| Compound | Space group | Case | lab value | Functional | Atomic volume [A^3/atom] |
|---|---|---|---|---|---|
| NbHfO₄ | R3̄m | - | - | MACE-MPA-0 (machine-learned potential) | 10.8 |
| ordered In₀.₅Ga₀.₅N | R3m | - | - | PET-OMat-S (machine-learned potential) | 13.9 |
| CoTlSb | Pna2₁ | - | - | DFT (PBE) | 21.8 |
| ordered In₀.₅Al₀.₅Sb | R3m | external pressure of 8 GPa | - | MACE-MPA-0 (machine-learned potential) | 28.8 |
| Zn₄S₃O | Cm | (010) biaxial strain, ε = -1.2% | - | PET-OMAD-S (machine-learned potential) | 17.0 |
| ordered Hf₀.₅Ti₀.₅S₂ | P3̄m1 | - | - | DFT (LDA) | 19.0 |
| L12 TaCo3 | Pm-3m | at 3 GPa | TaCo3 (Pm-3m) at ambient pressure: volume 12.36 Å³/atom (diffraction) | DFT (PBEsol) | 11.4 |
| monoclinic WZnSr₂O₆ | - | uniaxial [010] strain of -0.75% | unstrained WZnSr2O6 (P21/c): volume 12.52 Å³/atom (diffraction) | PET-MAD-S 1.6 (machine-learned potential) | 12.5 |
| gamma-CuBr | F-43m | +2% biaxial strain in the (111) plane | unstrained CuBr (F-43m): volume 23.03 Å³/atom (diffraction) | GFN1-xTB (tight binding) | 25.0 |
| Al₂CuIr | P4/mmm | external pressure of 4 GPa | - | DFT (PBEsol) | 12.9 |
| VTi₂CN₂ | Imm2 | - | - | PET-MAD-S 1.6 (machine-learned potential) | 9.4 |
| Zr₂Hf₂CN₂ | R3m | (0001) biaxial strain, ε = -0.75% | - | SevenNet-l3i5 (machine-learned potential) | 14.0 |
| ordered Ge₀.₇₅Sn₀.₂₅ | P4̄m2 | (100) biaxial strain, ε = -2% | - | GFN1-xTB (tight binding) | 25.6 |
| ordered Zr₀.₅Ti₀.₅N | P4/mmm | - | - | DFT (PBE) | 11.0 |
| TaNbAl6 | C2/m | +0.8% uniaxial strain along [001] | - | DFT (r2SCAN) | 15.8 |
| TaSbO5 | Amm2 | - | - | SCAN | 13.6 |
| CuCl | Fm-3m | - | CuCl (P63mc): volume 21.25 Å³/atom (diffraction) | PBE+D3(BJ) | 16.1 |
| CoSi | Fm-3m | - | - | DFT (PBE) | 12.7 |
| ordered LuTa₀.₅Nb₀.₅O₄ | Immm | uniaxial [001] strain of -1.2% | - | DFT (PBEsol) | 12.6 |
| NiK₂O₂ | I4/mmm | - | volume 20.06 Å³/atom (diffraction) | PET-OMat-S (machine-learned potential) | 20.6 |
| Al₃Ir | C2/m | - | - | DFT (PBE) | 14.8 |
| IrZr₂ | I4/mcm | (001) biaxial strain, ε = -0.5% | - | PET-MAD-S 1.6 (machine-learned potential) | 20.2 |
| ordered Mg₀.₅Cd₀.₂₅Zn₀.₂₅O | P3m1 | external pressure of 6 GPa | - | PET-MAD-S 1.6 (machine-learned potential) | 12.3 |
| YReOs2Si2 | Cmmm | - | - | PET-OMAD-S (machine-learned potential) | 16.1 |
| Ta2SbVO10 | Pm | at 5 GPa | - | SevenNet-0+D3(BJ) (machine-learned potential) | 11.7 |
| Cd6S5Se | P3m1 | - | - | DFT (PBEsol) | 25.4 |
| WHfN₂ | Cm | - | - | rev-vdW-DF2 | 10.9 |
| BiLi₂SbO₆ | R3 | (0001) biaxial strain, ε = +0.8% | - | DFT (PBEsol) | 12.1 |
| AgCuSn2 | P4mm | - | - | DFT (LDA) | 19.4 |
| CuRu₂LiO₆ | R32 | - | - | MACE-MPA-0 (machine-learned potential) | 10.2 |
| pyrite-type PdS₂ | Pa3̄ | - | PdS2 (Pbca): volume 18.99 Å³/atom (diffraction) | MACE-MPA-0 (machine-learned potential) | 17.4 |
| BiKO₂ | R3̄m | - | BiKO2 (C2/c): volume 18.92 Å³/atom (diffraction) | DFT (PBE) | 17.9 |